Simulation summary

BaSrZrHfO6 (Pmmm), at 5 GPa
functional: SevenNet-l3i5+D3(BJ) (machine-learned potential)
average volume per atom: 14.1 Å^3/atom

HgFI (P-4m2)
functional: DFT (LDA)
me*: 0.13 m_e

monoclinic ordered W0.5Mo0.5O3 (Pm), +1.2% uniaxial strain parallel to [010]
functional: rVV10
average volume per atom: 12.9 Å^3/atom

tetragonal Cu2CdTiS4 (I-42m), under biaxial strain of -1.5% in the (110) plane
functional: PET-MAD-S 1.6 (machine-learned potential)
remark: without LO-TO splitting
maximum zone-center phonon frequency (no LO-TO splitting): 405 cm^-1

tetragonal In2GaSb3 (I-4m2), under biaxial strain of +1% in the (001) plane
functional: DFT-PBE
average volume per atom: 34.6 Å^3/atom

tetragonal Au (I4/mmm)
functional: DFT-r2SCAN
average volume per atom: 17.8 Å^3/atom
lab value: Au (Fm-3m): volume 16.96 Å³/atom (diffraction)

PbHfO3 (P4mm)
functional: mBJ
theoretical min. direct gap: 3.731 eV
lab value: PbHfO3 (perovskite, Pbam): band gap 3.4 eV (optical measurement)

trigonal AuInSSe (P3m1)
functional: PBE+D3(BJ)
heat of formation: -0.24 eV atom⁻¹